First-principles data

cubic Ac2AlMoO6 (space group Fm-3m, no. 225)
functional: r2SCAN
formation energy: -3.16 eV per atom

rhombohedral Ni3Se2 (space group R32)
functional: r2SCAN
density: 7.46 g/cm³
energy above competing phases: -21 meV/atom
cohesive energy: 4.09 eV/atom
states at Fermi level: 0.44 per eV per atom
measured: density = 7.287 g/cm³ (rhombohedral, X-ray density)

T′-Pr2CuO4 (space group I4/mmm)
functional: r2SCAN
volume: 14.0 Å³ per atom
measured: volume = 13.69 Å³/atom (diffraction)

cubic Os2TaAl (space group Fm-3m, no. 225)
functional: r2SCAN
bulk modulus: 291 GPa